MACE-MPA-0 (machine-learned potential) predicts that Nb₂ZrSnO₈ (I4̄2m) has a volume of 11.5 Å³ per atom.
PBEsol gives chromium monosilicide (P2₁3) a formation energy of -0.37 eV per atom. In the lab, it shows a formation enthalpy of -0.325 eV/atom (298 K).
HSE06@PBE gives N substituting for O (next to 2 Al) in Ga2Al2GeO8 (C2/m) (1 in 16) a calculated gap between filled and empty levels of 3.236 eV, a net spin moment of the cell of 1 μB and a largest spin moment on one atom of 0.290 μB.
PBE predicts that the (001) surface of AuInSn (C2/m) (11.6 Å film) has a mean distance to the nearest neighbour of 2.855 Å, a distance between the film's outermost nuclei of 8.877 Å and a shortest distance between two atoms of 2.827 Å.
RPBE predicts that the Nb₂Se₃(010) surface (P2₁/m) (6.9-Å-thick slab) has a calculated band gap of 0.00 eV. In experiments on bulk Nb2Se3 (P21/m), the band gap is 0 eV (a metal, no gap).
LDA gives the (001) surface of GdSb (Fm-3m) (12.2 Å film) a mean distance to the nearest neighbour of 3.030 Å, a distance between the film's outermost nuclei of 9.377 Å and a shortest distance between two atoms of 2.999 Å.
PW91 gives the calcium hydride chloride(112̄0) surface (P6₃/mmc) (3.8-Å-thick slab) an ionization energy of 5.46 eV.
PBE gives the anticotunnite sodium sulfide(001) surface (12.5-Å-thick slab) an electron affinity of 2.00 eV.